DFT results

rock-salt ZnO, (110) face, film 10.7 angstroms in thickness
functional: PBE
computed energy gap: 0.00 eV
lab value: bulk ZnO (wurtzite, P63mc): band gap 3.2 eV

Li2ZnSiGeO6 (P2)
functional: r2SCAN
hole eff. mass (directional harmonic avg.): 2.914 m_0

monoclinic Ga2GeSiO7 (Cm), (010) face, film 4.1 angstroms in thickness
functional: HSE06@PBE
computed energy gap: 3.47 eV

trigonal Ti2TaN3 (P-3m1), neutral Ta vacancy (V_Ta), 48-atom host supercell
functional: SCAN
average DOS within approximately ±0.4 eV of the Fermi level: 0.378 states/eV per atom

trigonal AlBN2 (P3m1), Si at the Al position (Si_Al), 1 of 9 replaced
functional: PET-OMat-S (machine-learned potential)
substitution energy E_sub: 0.39 eV

TeSeO6 (C2)
functional: PBE+D3(BJ)
volume: 13.1 Å³ per atom

rock-salt NbC (Fm-3m)
functional: PBE
a-axis lattice constant: 4.483 Å
theoretical density: 7.736 g/cm^3
avg. NN distance r_NN: 2.241 Å
shortest interatomic distance d_min: 2.241 Å
lab value: a = 4.46 Å (fcc, pyrolytic deposit), density 7.82 g/cm³ (cubic, 298 K)

TiNbCN (R3m), Hf substituting for Ti, 1 in 7
functional: r2SCAN
remark: doubtful: it includes the strain energy of another functional's geometry
substitution energy E_sub: 0.04 eV

tetragonal FeCoNi (I4mm)
functional: PBEsol
magnetic moment per atom: 1.60 μ_B/atom
lab value: Fe0.3333Co0.3333Ni0.3333 (alloy, Fm-3m): saturation moment per atom 1.7 μB (5 K, SQUID magnetometry)

Ni3Sn (Pmmn)
functional: PBE
ΔH_f: -0.18 eV/atom
lab value: Ni3Sn (P63/mmc): formation enthalpy -93.8 kJ/mol, or -0.243 eV per atom

rhombohedral ordered CdS0.75Se0.25 (R3m), P at the S position (P_S) (site 3 of 3), 1 of 12 replaced
functional: PBE
a-axis lattice constant: 4.232 Å
c: 41.89 Å
average distance from the dopant site to its 4 nearest neighbors: 2.536 Å
ΔV_atom/V_atom: 0.062 %

rhombohedral Al4C3 (R-3m), (11-20) face, film 5.0 angstroms in thickness
functional: PBE
computed minimum direct band gap: 0.427 eV

orthorhombic PbSnNF (Pmm2)
functional: PET-MAD-S 1.6 (machine-learned potential)
remark: doubtful: it includes the strain energy of another functional's geometry
ΔH_f: -0.67 eV/atom

tetragonal K5Te3 (I4/m), neutral interstitial Li atom (Li_i), 32-atom host supercell
functional: PBE
maximum displacement of a host atom from its unrelaxed position: 0.546 Å

CoFe (P-6m2), (11-20) surface, 7.5 Å film
functional: r2SCAN
remark: doubtful
spin polarisation near the Fermi level: -43.22 %

tetragonal Ti5C2N3 (I4/mmm)
functional: PBE
average DOS within approximately ±0.4 eV of the Fermi level: 0.346 states/eV per atom

monoclinic TiVGeSi3 (C2), (100) face, film 8.2 angstroms in thickness
functional: PBE
remark: doubtful: it includes the strain energy of another functional's geometry
surface energy σ: 1.77 J m-2

monoclinic ordered Ta0.25Nb0.75As0.25P0.75 (Cm), O at the P position (O_P) (site 3 of 3), 1 of 9 replaced
functional: PBE
substitution energy E_sub: -0.02 eV

trigonal Nb3VSe8 (P3m1), neutral antisite vanadium on the Nb sublattice (site 3 of 3), 36-atom host supercell
functional: PBE+D3(BJ)
average DOS within approximately ±0.4 eV of the Fermi level: 0.617 states/eV per atom
spin polarisation near the Fermi level: -11.36 %
total spin magnetic moment of the cell: 5.136 μ_B
max. atomic spin moment m_s: 0.998 μ_B

monoclinic Ti2GeO6 (C2)
functional: PBE
E_mix (ref. GeO2 and TiO2, both P3121): -1.061 meV/atom

Ta2BP (R-3m), (11-20) surface, 5.0 Å film
functional: PBEsol
WF: 4.58 eV

orthorhombic ordered Ge0.5Si0.5O2 (P2_12_12), (010) face, film 7.0 angstroms in thickness
functional: rigid-ion Morse (force field)
surface energy σ: 2.00 J m-2

YMn6Sn3SiGe2 (P-6m2)
functional: PBE
average DOS within approximately ±0.4 eV of the Fermi level: 0.546 states/eV per atom
spin polarisation near the Fermi level: -7.00 %
max. atomic spin moment m_s: 2.168 μ_B
E_mix (ref. YMn6Sn4Ge2 and YMn6Si4Ge2, both P6/mmm): 35.56 meV/atom

monoclinic Zr4CN3 (P2/m)
functional: AM05
computed energy gap: 0.00 eV

tetragonal CuZnS2 (P-4m2), neutral S vacancy (V_S), pure-element reservoirs, 32-atom supercell
functional: r2SCAN
formation energy: 1.27 eV

gamma-Ge3N4 (Fd-3m)
functional: vdW-DF-C09
effective mass of electrons: 0.40 m_0

tetragonal CoPtAl2 (P4/mmm), Fe at the Co position (Fe_Co), 1 of 8 replaced
functional: PBEsol
substitution energy E_sub: 0.23 eV

tetragonal Fe3PtPd2 (P4/mmm)
functional: PBE
computed energy gap: 0.00 eV

BC8 Si, (110) face, 4.7-Å-thick slab passivated with hydrogen
functional: WC
electron affinity: 3.00 eV

Ga2Al3AsSb4 (Cm), neutral Ga vacancy (next to 4 Sb), 30-atom cell
functional: PBEsol
average outward displacement of the defect's nearest neighbors: -0.390 Å
maximum displacement of a host atom from its unrelaxed position: 0.455 Å

orthorhombic AgCuS (Pnma)
functional: r2SCAN
a-axis lattice constant: 8.140 Å
unit-cell parameter b: 3.985 Å
c: 6.575 Å
theoretical density: 6.336 g/cm^3
avg. NN distance r_NN: 2.319 Å
shortest interatomic distance d_min: 2.239 Å
lab value: AgCuS (stromeyerite, Cmcm): density 6.26 g/cm³ (from X-ray cell)

hexagonal RbAlGeO4 (P6_3)
functional: MACE-MPA-0 (machine-learned potential)
volume: 16.7 Å³ per atom